{"compound": "SiC₇", "space_group": "P4̄3m", "method": "DFT (LDA)", "polycrystalline Poisson's ratio ν (Hill average)": 0.122, "hardness (Vickers, empirical estimate) [GPa]": 55.24, "longitudinal sound velocity vl (polycrystalline) [km s⁻¹]": 15.59, "transverse elastic wave velocity in the polycrystal [km s⁻¹]": 10.23, "Debye temperature derived from elastic moduli [K]": 1773}
{"compound": "CoNiGe₂", "space_group": "Pmn2₁", "method": "DFT (r2SCAN)", "cell volume per atom [Å^3/atom]": 13}
{"compound": "ordered In₀.₅Al₀.₅Bi", "space_group": "Amm2", "method": "PW91", "cell volume per atom [Å^3/atom]": 29}
{"compound": "CdBi₄Te₇", "space_group": "P3̄m1", "method": "GLLB-SC", "average electron effective mass [m_e]": 0.16}
{"compound": "ordered GeSe₀.₅Te₀.₅", "space_group": "Cm", "system": "+0.75% strain applied along the [010] axis", "method": "SevenNet-0 (machine-learned potential)", "total energy per atom referenced to zero strain [meV/atom]": 0.223, "applied uniaxial stress (σ > 0 for tension) [GPa]": 0.353}
{"compound": "Ni₃CuAl₄", "space_group": "P4/mmm", "system": "-1.5% strain applied along the [001] axis", "method": "DFT (PBEsol)", "a-axis length [Å]": 4.085, "cell length c [Å]": 5.725, "crystallographic density Dx [g/cm3]": 6.041, "average distance from each atom to its closest neighbor [Å]": 2.486, "minimum distance from Cu to its nearest neighbors [Å]": 2.511, "maximum first-shell bond length around copper [Å]": 2.511}
{"compound": "Pb₃Si", "space_group": "P3m1", "method": "PBE+D3", "elastic tensor component C33 [GPa]": 53.37, "elastic tensor component C44 [GPa]": 8.59, "polycrystalline Poisson's ratio ν (Hill average)": 0.336, "longitudinal sound velocity vl (polycrystalline) [km s⁻¹]": 2.381, "transverse elastic wave velocity in the polycrystal [km s⁻¹]": 1.185, "Debye temperature derived from elastic moduli [K]": 119.0}
{"compound": "Y₂MgP₂Br₂", "space_group": "R3m", "method": "AM05", "remark": "doubtful: it includes the strain energy of another functional's geometry", "heat of formation [eV per atom]": -1.2}
{"compound": "PtPd3Ni2Si3", "space_group": "Amm2", "system": "+2% uniaxial strain along [100]", "method": "DFT (LDA)", "electronic density of states near the Fermi level (within about 0.2 eV) [states/eV per atom]": 0.220, "total energy per atom referenced to zero strain [meV/atom]": 1.754, "applied uniaxial stress (σ > 0 for tension) [GPa]": 2.123}
{"compound": "ZrSiO4", "space_group": "I41/amd", "system": "+1% biaxial strain in the (100) plane", "method": "DFT (r2SCAN)", "cell volume per atom [Å^3/atom]": 11, "observed": "unstrained ZrSiO4 (I41/amd): volume 10.99 Å³/atom (diffraction)"}
{"compound": "Cd3BeS3Se", "space_group": "R3m", "method": "DFT (PBEsol)", "Voigt–Reuss–Hill shear modulus [GPa]": 22.99, "Young's modulus (Voigt–Reuss–Hill average) [GPa]": 61.77, "elastic tensor component C11 [GPa]": 100.4, "elastic tensor component C12 [GPa]": 48.77, "elastic tensor component C13 [GPa]": 45.92}
{"compound": "InGa₄AlP₆", "space_group": "R3", "system": "biaxial ε∥ = -1%, (0001) plane", "method": "r2SCAN+D3(BJ)", "total (electronic + ionic) dielectric constant": 11}
{"compound": "TaTiS₃Te", "space_group": "P3m1", "method": "PBE+D3(BJ)", "crystallographic density Dx [g/cm3]": 6.219, "average distance from each atom to its closest neighbor [Å]": 2.504, "a-axis length [Å]": 3.389, "cell length c [Å]": 12.15, "average nearest-neighbor distance at the 6-coordinate Ti site [Å]": 2.452}
{"compound": "NbWS₄", "system": "nanosheet, in-plane strain: +1.2%, biaxial", "method": "DFT (PBE)", "average distance from each atom to its closest neighbor [Å]": 2.439, "thickness between the outermost atoms [Å]": 3.111, "minimum distance from Nb to its nearest neighbors [Å]": 2.467, "maximum first-shell bond length around niobium [Å]": 2.498}
{"compound": "AgPdAl2", "space_group": "Fm-3m", "system": "on the lattice of LiPdAl2", "method": "DFT (PBE)", "average distance from each atom to its closest neighbor [Å]": 2.643, "average nearest-neighbor distance at the 8-coordinate Ag site [Å]": 2.643}
{"compound": "AlB₅P₆", "space_group": "P6̄2m", "system": "P = 2 GPa", "method": "PBE+D3(BJ)", "a-axis length [Å]": 5.743, "cell length c [Å]": 6.465, "crystallographic density Dx [g/cm3]": 2.400, "average distance from each atom to its closest neighbor [Å]": 1.888, "minimum distance from P to its nearest neighbors [Å]": 1.801, "maximum first-shell bond length around phosphorus [Å]": 1.916}